We ran r2SCAN on ordered Ta0.25Nb0.75 (space group Pm-3n) and found that its cell volume per atom is 18.5 Å3/atom.
We ran r2SCAN on Cu3FeS4 (space group I-42m) and found that its net magnetization is 0.38 μB per atom.
When TbCuSi2 (space group Cmcm) is calculated with r2SCAN, the enthalpy of formation is -0.65 eV/atom.
We ran r2SCAN on In1 Se3 Si1 (space group P-31m) and found that its cell volume per atom is 26.2 Å3/atom.
We ran PBEsol on Ni2 Th1 (space group P6/mmm) and found that its cell volume per atom is 17.6 Å3/atom. In experiments on it, the volume is 17.34 Å³/atom (diffraction).
We ran r2SCAN on the (102) surface plane of Cu1 Ga5 Sc1 (space group P4/mmm) and found that its vacuum work function is 4.16 eV.
We ran r2SCAN on Ba1 Mg2 O3 (space group Cmc21) and found that its ρ is 4.29 g/cc, its formation energy ΔEcp relative to the most competing phases is 90 meV per atom and its cohesive energy Ec is 5.14 eV/atom.
We ran r2SCAN on As1 Mg2 N3 (space group Cmc21) and found that its ρ is 3.83 g/cc, its formation energy ΔEcp relative to the most competing phases is -139 meV per atom and its cohesive energy Ec is 4.10 eV/atom.
We ran r2SCAN on Cs1 Dy1 S4 Si1 (space group P212121) and found that its ρ is 3.95 g/cc and its formation energy ΔEcp relative to the most competing phases is -43 meV per atom. When Cs1 Dy1 S4 Si1 (orthorhombic) is measured, the density is 4.012 g/cm³ (X-ray density).
We ran HSE06 on As2 Sr1 Zn2 (space group P-3m1) and found that its calculated bandgap is 1.14 eV.
We ran r²SCAN+rVV10 on interstitial Li in CdZnTe2 (space group P-4m2) and found that its binding energy of a single interstitial Li atom is -0.31 eV, its insertion voltage for a single Li atom is -0.31 V, its ΔV on adding one Li atom is 22.2 Å3 and its M_tot(host cell + one Li atom) − M_tot(host cell) is 0.00 μ_B.
We ran band alignment in G0W0 (on r²SCAN's bands) on the (10-110) surface of SrCa4O5 (space group R-3m) and found that its G₀W₀ ionization energy (IE) of the lowest-energy facet is 5.63 eV and its G0W0 electron affinity is -0.44 eV.
When Ba3 Ga3 N5 (space group C2/c) is calculated with r2SCAN, the elastic shear modulus is 31 GPa and the Young's modulus E is 83 GPa.
When Ge3 Nb3 Sc2 (space group Amm2) is calculated with r2SCAN, the elastic shear modulus is 81 GPa and the Young's modulus E is 204 GPa.
When the (112) surface plane of Ge5 Ir4 (space group P-4c2) is calculated with r²SCAN+rVV10, the vacuum work function is 4.89 eV.
We ran r²SCAN+rVV10 on ordered Mg0.4Zn0.6Se (space group I-4m2) and found that its enthalpy of formation is -1.06 eV/atom.
When thortveitite-type Cd2As2O7 is calculated with r²SCAN+rVV10, without spin-orbit coupling, over all directions, the me* is 0.31 m₀.
We ran r2SCAN on the (10-10) surface plane of C3 Si1 V4 (space group P63/mmc) and found that its γ_surf is 1.72 J m⁻².
When Cu3 Se4 V1 (space group P-43m) is calculated with derived from a search for surface states (r²SCAN), the surface band gap as a percentage of the bulk gap at the semi-local level is 81 %.
We ran r2SCAN on double perovskite Ba2YSbO6 and found that its self-trapping energy for holes is 0.37 eV and its ε_STH − ε_VBM is 1.51 eV.
When La2 O1 Y2 (space group P4/mmm) is calculated with r2SCAN, the ρ is 5.81 g/cc, the formation energy ΔEcp relative to the most competing phases is 61 meV per atom, the cohesive energy Ec is 5.02 eV/atom and the total density of states (TDOS) at EF is 0.74 per eV per atom.
We ran r2SCAN on Ag2MgGeO4 (space group Pc) and found that its net magnetization is 0.00 μB per atom.
When scrutinyite (PbO2) is calculated with r²SCAN+rVV10, the ρ is 9.79 g/cc, the formation energy ΔEcp relative to the most competing phases is -57 meV per atom and the cohesive energy Ec is 3.96 eV/atom. Experimentally, PbO2 (Pbcn) has a density of 9.8 g/cm³ (α, columbite, X-ray density). Experimentally, PbO2 (P42/mnm) has a cohesive energy of 232 kcal/mol.
When Cu2 Te3 Tl1 (space group Cc) is calculated with HSE06, the calculated bandgap is 0.00 eV.
We ran r²SCAN+rVV10 on Tl2SnSe5 (space group I4/mcm) and found that its net magnetization is 0.00 μB per atom.
When the (001) surface plane of C1 Mo2 Pr1 Si2 (space group P4/mmm) is calculated with r2SCAN, the r2SCAN-calculated oxygen adsorption energy ΔE_O is -1.99 eV, the r2SCAN-calculated nitrogen adsorption energy ΔE_N is -1.00 eV and the r²SCAN adsorption energy difference ΔE_N* − ΔE_O* is 0.995 eV.
We ran r2SCAN on As1 C1 Zr3 (space group Cmcm) and found that its bulk modulus B is 158 GPa.
When Er1 Mo6 S8 (space group R-3) is calculated with r2SCAN (remark: 4f moments left out), the net magnetization is 0.00 μB per atom.
When Na2ZnAlF7 weberite is calculated with r2SCAN, the net magnetization is 0.00 μB per atom.
We ran r2SCAN on Ag3 Ba1 Sr1 (space group Cmcm) and found that its enthalpy of formation is -0.28 eV/atom.
We ran r²SCAN+rVV10 on Ca6 Hg5 Tl1 (space group Immm) and found that its net magnetization is 0.00 μB per atom.
We ran r2SCAN on LiTaSiO5 (space group C2/c) and found that its ρ is 5.14 g/cc, its formation energy ΔEcp relative to the most competing phases is 6 meV per atom and its cohesive energy Ec is 6.53 eV/atom.